Simulation summary

GaIn3SSe3 [No. 156] by HSE06@PBE → calculated direct band gap 1.141 eV
GaInSSe, sheet, -1% biaxial strain in its plane by DFT-r2SCAN → nearest-neighbor distance averaged over all atoms 2.492 Å, height difference Δz between the highest and lowest atoms 5.031 Å, min. Ga–1NN distance 2.393 Å, d_max from Ga to its first coordination shell 2.621 Å
SSeW [No. 187], +1% biaxial strain in the (0001) plane by DFT (LDA) → hole conductivity effective mass (directional harmonic mean) 0.675 m₀
In2Ga2AlP5 [R3m] by GFN1-xTB (tight binding) → V/N 23.5 Å³/atom
As7Cr12Lu2 [No. 6] by DFT-PBE → net magnetization 0.06 μB per atom
CoZn [No. 187], +2.25% biaxial strain in the (0001) plane by DFT-PBEsol (remark: doubtful) → E_strain 10.12 meV per atom
InGaSeTe [P-6m2] by optB88-vdW → lowest zone-centre optic mode frequency (negative when imaginary) 28.59 cm⁻¹
ordered Al0.75In0.25P [No. 215], +1% uniaxial strain along [001], other dimensions held by PBE+D3(BJ) → lowest zone-centre optic mode frequency (negative when imaginary) 90.96 cm⁻¹
AuLiP2Y [No. 47] by DFT-PBE → density of states within about 0.2 eV of the Fermi energy 0.428 states/eV per atom
ClMn2N [No. 156] by PET-OMat-S (machine-learned potential) → elastic constant C44 22.05 GPa, ν_VRH 0.361, longitudinal wave speed c_L in a polycrystal 5.842 km/s, v_t (polycrystal) 2.726 km/s, Debye temperature Θ_D from the average sound velocity 381.9 K
titanium ditelluride, sheet by DFT-PBEsol (remark: doubtful) → density of states within about 0.2 eV of the Fermi energy 0.494 states/eV per atom
HfSnSe2S2, sheet, +1.6% uniaxial strain in its plane, at right angles to a shortest lattice vector by DFT-HSE06 (remark: doubtful) → electron affinity χ 6.24 eV
PbF2 [Fm-3m], -2.4% biaxial strain in the (001) plane by DFT-PBEsol → E_strain 7.690 meV per atom, average in-plane stress (tensile positive) -2.835 GPa
MoS4Sn [No. 8], +0.8% uniaxial strain along [010] by DFT (LDA) → V/N 19.0 Å³/atom
GST124 [No. 119], at 1.5 GPa by DFT-PBEsol → lattice parameter a 5.964 Å, cell length c 11.73 Å, mass density 6.578 g/cm3, nearest-neighbor distance averaged over all atoms 2.936 Å, min. Sb–1NN distance 2.982 Å, d_max from Sb to its first coordination shell 3.040 Å [experimental value: GeSb2Te4 (stable, layered, R-3m) at ambient pressure: density = 6.467 g/cm³ (calculated from lattice parameters)]
InGaSe2 [R3m], +4.5% uniaxial strain along [1-100], other dimensions held by r²SCAN+D3(BJ) → lowest zone-centre optic mode frequency (negative when imaginary) 46.74 cm⁻¹
1T-titanium diselenide, at 3 GPa by optB88-vdW → lowest zone-centre optic mode frequency (negative when imaginary) 142.1 cm⁻¹
silica [No. 139] by HSE06@PBE → calculated direct band gap 7.153 eV [experimental value: SiO2 (P42/mnm): optical gap = 8.75 eV (single crystal, 290 K, optical absorption threshold)]
Na3O9Sb2Ta [No. 164] by PBE0@PBE → calculated electronic band gap 4.62 eV
Ge3Sb4 [No. 176] by DFT-r2SCAN → lowest zone-centre optic mode frequency (negative when imaginary) -77.82 cm⁻¹
CdSb2Sn [No. 160], -0.75% uniaxial strain along [1-100] by DFT-PBEsol → density of states within about 0.2 eV of the Fermi energy 0.216 states/eV per atom, average Fermi velocity 4.682 10⁵ m/s, E_strain 0.204 meV per atom, applied uniaxial stress (σ > 0 for tension) -0.259 GPa
NbTe4W, sheet, +2% uniaxial strain along a shortest lattice vector by DFT (LDA) → work function 5.23 eV
O2RuSSr [No. 123] by MACE-MPA-0 (machine-learned potential) (remark: without LO-TO splitting) → ω_max(Γ) 447 cm⁻¹
ordered AlSe0.5S0.5 [No. 156], +4.5% biaxial strain in the (0001) plane, other dimensions held by r²SCAN+D3(BJ) (remark: doubtful) → E_strain 37.55 meV per atom